First-principles data

Within HSE06, HgMoO₄ (mercury(II) molybdate) (C2/c, no. 15) is found to have a calculated band gap of 3.4 eV.
Experiment gives BaLa4Ti4O15 (P-3c1) a band gap of 3.85 eV (powder, diffuse reflectance onset). BaLa4Ti4O15 (P3c1) was studied in HSE06, where its calculated band gap equals 4.6 eV.